According to DFT (r2SCAN), triclinic Cu2Ga2Se2TeS (P1, #1) has a V/N of 22.3 Å³/atom.

At the DFT-PBEsol level, monoclinic SnSi7C2 (Cm, #8) (-1.6% biaxial strain in the (001) plane) shows a V/N of 16.5 Å³/atom.

At the PET-OMAD-S+D3(BJ) (machine-learned potential) level, monoclinic Mg4La4N4SO3 (Cm, #8) (+4.5% biaxial strain in the (001) plane) shows a V/N of 17.5 Å³/atom.

At the DFT (r2SCAN) level, black orthorhombic CsPbI3 shows a V/N of 46.6 Å³/atom. As measured, CsPbI3 (Pnma) has a volume of 47.46 Å³/atom (295 K, diffraction).

At the DFT (r2SCAN) level, orthorhombic SrPtSn2 (Cmcm, #63) shows a V/N of 26.3 Å³/atom.

According to PET-OMat-S (machine-learned potential), tetragonal LaPtIn4Ga2 (P4/mmm, #123) (+1.5% biaxial strain in the (001) plane) has a V/N of 23.8 Å³/atom.

According to HSE12s, monoclinic TiNi2Al5 (Cm, #8) has a V/N of 13.9 Å³/atom.

According to SevenNet-0 (machine-learned potential), tetragonal IrAlO4 (I41md, #109) (at 7.5 GPa) has a V/N of 9.8 Å³/atom.

According to DFT-PBEsol, monoclinic ScTaO4 (P21, #4) has a V/N of 10.8 Å³/atom.

According to SevenNet-l3i5 (machine-learned potential), monoclinic Pd7Al3 (C2/m, #12) (-1.6% biaxial strain in the (010) plane) has a V/N of 14.7 Å³/atom.

According to HSE06+D3, monoclinic C18H8Se4 (P21/c, #14) has a V/N of 13.1 Å³/atom.

According to SevenNet-l3i5 (machine-learned potential), tetragonal SmSeF (P4/nmm, #129) has a V/N of 19.1 Å³/atom.

According to AM05, orthorhombic Mg4La2PtZn (Amm2, #38) has a V/N of 23.2 Å³/atom.

According to DFT (r2SCAN), rhombohedral CaNi4Sb2 (R-3m, #166) has a V/N of 17.1 Å³/atom.

According to DFT (r2SCAN), triclinic MgCdHg4S2Se4 (P1, #1) has a V/N of 27.6 Å³/atom.

According to MACE-MPA-0+D3(BJ) (machine-learned potential), Zn2OCl2 (Fddd) (+0.5% uniaxial strain along [001]) has a V/N of 17.1 Å³/atom.

At the DFT-PBEsol level, hexagonal TiNi3Ge2 (P63/mmc, #194) shows a V/N of 12.4 Å³/atom.

At the DFT (r2SCAN) level, orthorhombic CrRuP (Pnma, #62) (+2.4% biaxial strain in the (001) plane) shows a V/N of 13.8 Å³/atom.

At the DFT-PBEsol level, Mg2NiAl (P63/mmc) (+1.5% uniaxial strain along [1-100]) shows a V/N of 16.6 Å³/atom.

According to PET-OMat-S (machine-learned potential), tetragonal SrCuZnGe2 (I-4m2, #119) has a V/N of 19.7 Å³/atom.

According to DFT-PBEsol, tetragonal AgCu2PTe4 (I-42m, #121) has a V/N of 26.3 Å³/atom.

According to MACE-MPA-0 (machine-learned potential), tetragonal Nb6CoRh (P-4m2, #115) has a V/N of 16.8 Å³/atom.

At the hybrid DFT (HSE06) level, Mg2C (Fm-3m) (-0.75% biaxial strain in the (001) plane) shows a V/N of 13.0 Å³/atom.

At the DFT-PBEsol level, cubic Au3SbO4 (P-43n, #218) shows a V/N of 14.9 Å³/atom.